formula & symmetry & system & theory & remark & result & lab value \\
\hline
tetragonal Mn2NpSi2 & I4/mmm, #139 & - & DFT (r2SCAN) & - & largest site-resolved magnetic moment 3.67 μB; saturation magnetization 0.00 T; Fermi-level spin polarization magnitude 0.0 %; FM stabilisation energy against the most favourable competing order -195 meV per magnetic atom & - \\
trigonal AlBe4C2N & P-3m1, #164 & - & DFT (r2SCAN) & - & mass density 2.76 g/cm³; decomposition energy ΔEd (compound minus competing phases) 359 meV per atom; atomisation energy per atom 5.12 eV/atom & - \\
orthorhombic FeTaAs & Pnma, #62 & spin-restricted & DFT (r2SCAN) & - & shear modulus 114 GPa; modulus of elasticity in tension 295 GPa & - \\
trigonal NiB2S2 & P3m1, #156 & - & DFT (PBE) & - & formation energy per atom -0.02 eV/atom & - \\
cubic MnO & F-43m, #216 & - & DFT (r2SCAN) & - & largest site-resolved magnetic moment 3.86 μB; saturation magnetization 0.00 T; FM stabilisation energy against the most favourable competing order -277 meV per magnetic atom & MnO (Fm-3m): ordered moment = 5 μB (for Mn, neutron diffraction) \\
monoclinic BaHgC2O6 & P21/c, #14 & - & DFT (r2SCAN) & - & theoretical Eg 3.53 eV & - \\
cubic perovskite RbMgF3 & Pm-3m & - & DD-r2SCANH with spin-orbit coupling & - & theoretical Eg 13.47 eV & - \\
cubic ZnRh2Gd & Fm-3m, #225 & - & DFT (r2SCAN) & - & net magnetic moment μ 1.78 Bohr magnetons per atom & - \\
IrOF2 & C2/c & - & DFT (r2SCAN) & the magnetic order is undecided & net magnetic moment μ 0.04 Bohr magnetons per atom & - \\
α-HgI2 & - & - & r2SCAN+rVV10 & - & cell volume per atom 40.2 Å³ per atom & volume = 39.46 Å³/atom (diffraction) \\
cubic MoTi & Pm-3m, #221 & - & r2SCAN+rVV10 & - & cell volume per atom 15.6 Å³ per atom & - \\
orthorhombic HfCs2SeS2 & Cmcm, #63 & - & DFT (r2SCAN) & - & formation energy per atom -1.75 eV/atom & - \\
rhombohedral CaCdSe2O6 & R-3, #148 & - & DFT (r2SCAN) & - & cell volume per atom 14.2 Å³ per atom & - \\
tetragonal NiYBC & P4/nmm, #129 & - & DFT (PBE) & - & cell volume per atom 12.2 Å³ per atom & - \\
orthorhombic Pb2SrBa2O7 & Cmc21, #36 & - & DD-r2SCANH with spin-orbit coupling & - & energy by which the lowest direct gap exceeds the band gap with the DD-r2SCANH functional 0.00 eV & - \\
tetragonal Rh2RuCeB & P4/mmm, #123 & - & DFT (r2SCAN) & - & largest site-resolved magnetic moment 0.18 μB; saturation magnetization 0.07 T; Fermi-level spin polarization magnitude 17 %; FM stabilisation energy against the most favourable competing order 1 meV per magnetic atom & - \\
triclinic CoBa2O3 & P-1, #2 & - & r2SCAN+U & - & largest site-resolved magnetic moment 2.40 μB; saturation magnetization 0.00 T; FM stabilisation energy against the most favourable competing order -15 meV per magnetic atom & - \\
rhombohedral Cd4KP3 & R-3m, #166 & - & DFT (r2SCAN) & - & formation energy per atom -0.31 eV/atom & - \\
rhombohedral LaBa2SbO6 & R-3, #148 & - & hybrid DFT (HSE06) & - & theoretical Eg 5.86 eV & - \\
K2PtP2 & Cmcm & - & DFT (PBE) & - & formation energy per atom -0.35 eV/atom & - \\
orthorhombic MnLi2TeSe & I212121, #24 & - & hybrid DFT (HSE06) & - & cell volume per atom 24.4 Å³ per atom & - \\
monoclinic Lu4B2O9 & Cm, #8 & - & PBE0 & - & theoretical min. direct gap 6.69 eV; mass density 8.45 g/cm³; decomposition energy ΔEd (compound minus competing phases) 60 meV per atom & - \\
orthorhombic AuAcTe & Pnma, #62 & - & hybrid DFT (HSE06) & - & theoretical min. direct gap 0.65 eV & - \\
hexagonal CrAgCs2Cl6 & - & - & DFT (r2SCAN) & - & theoretical Eg 1.97 eV & - \\
triclinic NbIBr3 & P-1, #2 & - & r2SCAN+rVV10 & - & net magnetic moment μ 0.00 Bohr magnetons per atom & - \\
tetragonal InCu2TlSe4 & I-42m, #121 & - & HSE06 with spin-orbit coupling & - & difference between the direct and fundamental band gaps (HSE06+SOC) 0.00 eV; HSE06 band gap reduction due to spin-orbit coupling 0.08 eV & - \\
trigonal Ge2Sb2Te5 & - & - & r2SCAN+rVV10 & - & shear modulus 26 GPa; modulus of elasticity in tension 63 GPa & - \\
orthorhombic Sn6NiLu2 & Cmmm, #65 & - & DFT (PBE) & - & formation energy per atom -0.38 eV/atom & - \\
K2PbBi3 & R-3m & - & DFT (r2SCAN) & - & mass density 7.01 g/cm³; decomposition energy ΔEd (compound minus competing phases) -9 meV per atom; atomisation energy per atom 2.26 eV/atom; density of states at the Fermi level 0.25 per eV per atom & - \\
Ba2InSbO6 & Fm-3m & - & DFT (PBE) & - & cell volume per atom 14.7 Å³ per atom & - \\
Li3SbS4 & Pmn21 & - & DFT (PBE) & - & cell volume per atom 22.4 Å³ per atom & - \\
hexagonal BeRe3W2 & P63/mmc, #194 & - & DFT (r2SCAN) & - & mass density 18.00 g/cm³; atomisation energy per atom 6.93 eV/atom; density of states at the Fermi level 1.22 per eV per atom & - \\